Calculated properties

crystal & symmetry & case & functional & remark & result & experiment \\
\hline
PbRuO$_3$ & P2$_1$/m, #11 & P = 8 GPa & HSE06+D3 & doubtful & electron band mass 0.99 mₑ & - \\
TiO$_2$ & Fd$\bar{3}$m, #227 & - & DFT (PBEsol) & without LO-TO splitting & highest Γ-point phonon frequency 990 cm⁻¹ & TiO2 (rutile, P42/mnm): highest zone-centre phonon = 826 cm⁻¹ (Raman-active B2g mode) \\
CuCo$_5$ & Cmmm, #65 & - & r2SCAN meta-GGA & - & formation energy 0.0 eV atom⁻¹ & - \\
VPt$_3$ & P6$_3$/mmc, #194 & - & PBEsol+SOC & - & net magnetization 0.1 μ_B/atom & VPt3 (Cu3Au type, Pm-3m): saturation moment per atom = 0.0253 μB (atomically ordered) \\
zircon-type YVO$_4$ & - & +2% biaxial strain parallel to (100), zero out-of-plane strain & r2SCAN meta-GGA & - & electron band mass 1.22 mₑ & - \\
ZnAs2 & Pa-3 & - & r2SCAN meta-GGA & doubtful & energy per atom referenced to the P$\bar{3}$m1 structure -7.70 meV per atom & - \\
Y$_2$NiAl$_4$Ge$_2$ & I4/mmm, #139 & (110) in-plane biaxial strain of -3.6% & r2SCAN meta-GGA & - & a-axis lattice constant 4.094 angstrom; c-axis length 18.61 angstrom; mass per unit volume 5.221 g/cm^3; mean nearest-neighbour (NN) spacing 2.564 angstrom; shortest Al nearest-neighbour distance 2.406 angstrom; maximum first-shell bond length around aluminum 3.008 angstrom & unstrained Y2NiAl4Ge2 (I4/mmm): a = 4.137 Å (polycrystal, powder XRD) \\
Cu$_3$BS$_4$ & I$\bar{4}$2m, #121 & - & DFT (PBEsol) & - & DOS within ~0.2 eV of E$_F$ 0.585 states/eV per atom & - \\
CrCo$_2$PdN & P4/mmm, #123 & - & MGGAC & - & DOS within ~0.2 eV of E$_F$ 0.666 states/eV per atom; spin polarization near E$_F$ -0.57 %; maximum local spin moment 2.893 Bohr magnetons & - \\
CBr$_4$ & C2/c, #15 & - & rVV10 & - & cell volume per atom 28 Å³/atom & - \\
SrCuNiP$_2$ & C2, #5 & - & r2SCAN meta-GGA & - & formation energy -0.7 eV atom⁻¹ & - \\
A15 Mo3Ge & Pm-3n & - & HSE06 hybrid DFT & - & calculated band gap 0.0 eV & band gap = 0 eV (A15, a metal, no gap) \\